- monoclinic Si$_{2}$Te$_{3}$ (space group C2/c): HSE06 hybrid DFT calculated least direct gap 2.07 eV, calculated band gap with spin-orbit coupling 1.69 eV; vs experimental value: Si2Te3 (hexagonal, P-31c): band gap 1.89 eV
- orthorhombic MgSiN2 (space group Pna21): HSE06 hybrid DFT calculated least direct gap 5.98 eV; vs experimental value: MgSiN2 (Pna21): smallest direct gap 6.35 eV (film, optical transmittance)
- trigonal La$_{6}$Gd$_{2}$O$_{11}$ (space group P$\bar{3}$m1): HSE06 hybrid DFT calculated least direct gap 1.39 eV
- CuFeO2 (space group I213): HSE06 hybrid DFT calculated least direct gap 2.85 eV, density 3.75 g/cm³, energy above competing phases 163 meV/atom; vs experimental value: CuFeO2 (delafossite, R-3m): density 5.41 g/cm³ (natural mineral)
- orthorhombic Bi$_{2}$Be$_{3}$Cl$_{12}$ (space group Amm2): HSE06 hybrid DFT calculated least direct gap 3.08 eV
- NiPdF4 (space group P21/c): r2SCAN meta-GGA calculated least direct gap 1.80 eV
- BiPd2ZrS6 (space group P-1): r2SCAN+rVV10 calculated least direct gap 0.42 eV
- SbAsSe4 (space group P21): r2SCAN+rVV10 calculated least direct gap 1.09 eV
- Ag2SeO4 (space group Fddd): HSE06 hybrid DFT calculated least direct gap 2.52 eV, density 5.56 g/cm³, energy above competing phases -67 meV/atom
- cubic CoAlB$_{3}$O$_{7}$(OH) (space group P$\bar{4}$3m): HSE06 hybrid DFT calculated least direct gap 4.69 eV
- orthorhombic AlSbO$_{3}$ (space group Pcca): r2SCAN+rVV10 calculated least direct gap 2.36 eV
- orthorhombic Ga$_{2}$RuOS$_{2}$ (space group Pbcm): r2SCAN+rVV10 calculated least direct gap 1.00 eV